Simulation summary

## CaAg2SnSe4 (space group I-4, no. 82)
r²SCAN results
volume per atom: 29.6 Å3/atom

## Sn3Ge2C (space group I-4m2), +2% uniaxial strain along [001], other dimensions held
OFR2 results
density of states within about 0.2 eV of the Fermi energy: 0.150 states/eV per atom

## Mg2ScWS3O3 (space group P1)
r²SCAN+D3(BJ)-ATM results
remark: doubtful: a missing or small moment may come from starting with too little spin, or none
density of states within about 0.2 eV of the Fermi energy: 0.318 states/eV per atom

## ordered BaSe0.5Te0.5 (space group R-3m, no. 166), on the lattice of Pb2SeTe
HSEsol results
calculated minimum vertical band gap: 1.880 eV

## CsRbK2Au2P2 (space group Pm, no. 6)
PET-OMat-S (machine-learned potential) results
Hill shear modulus: 5.77 GPa
E_VRH: 15.46 GPa
largest normal-mode wavenumber at the simulation cell's Brillouin-zone center: 287.8 cm⁻¹
E_mix (ref. RbKAuP and CsKAuP, both P21/m): 2.628 meV per atom
νH: 0.339
vL (polycrystal): 2.215 km/s

## InAl4BP6 (space group P3m1)
GFN1-xTB (tight binding) results
remark: without LO-TO splitting
highest optical phonon frequency at Γ: 657 cm⁻¹

## ZnInF5 (space group C2/c, no. 15)
HSE results
lattice parameter a: 8.754 Å
length of lattice vector b: 6.516 Å
lattice constant c: 7.371 Å
volumetric mass density: 4.771 g cm⁻³
mean nearest-neighbour (NN) spacing: 2.024 Å
angle between the a and c axes of the conventional cell: 114.3 degrees

## rutile GeO2 (space group P42/mnm, no. 136)
GGA-PBEsol results
volume per atom: 9.4 Å3/atom
experiment: volume = 9.22 Å³/atom (diffraction)

## Sc2GaAlN4 (space group P4/mmm), at 2.5 GPa
HSE results
lattice parameter a: 3.057 Å
lattice constant c: 8.677 Å
volumetric mass density: 4.968 g cm⁻³
mean nearest-neighbour (NN) spacing: 2.130 Å
shortest bond length from N to its first coordination sphere: 2.099 Å
longest N bond length in the first coordination shell: 2.239 Å

## InAlSb2 (space group P-4m2)
LDA results
calculated minimum vertical band gap: 0.250 eV

## LaTi2Ga2 (space group I4/mmm, no. 139)
HSE results
density of states within about 0.2 eV of the Fermi energy: 0.611 states/eV per atom
DOS spin polarization near EF: -1.55 %
maximum site-projected spin moment: 1.097 μ_B

## Rh2CuAl3 (space group P4/mmm, no. 123)
rMS-RPBEl results
density of states within about 0.2 eV of the Fermi energy: 0.226 states/eV per atom

## Mg2In2S3Te2 (space group P-3m1, no. 164)
r²SCAN+D3(BJ) results
volume per atom: 26.0 Å3/atom

## Fe3Pt2Pd (space group P4/mmm, no. 123)
GGA-PBEsol results
density of states within about 0.4 eV of the Fermi energy: 0.751 states/eV per atom
DOS spin polarization near EF: -38.84 %
maximum site-projected spin moment: 2.934 μ_B

## InAl4N2P3 (space group R3m, no. 160), +2% biaxial strain in the (10-10) plane
GGA-PBEsol results
lowest zone-center optical phonon frequency (negative if imaginary): 57.80 cm⁻¹

## Nb4GaC2P (space group P-6m2, no. 187)
HSE results
formation energy from the elements: -0.82 eV atom⁻¹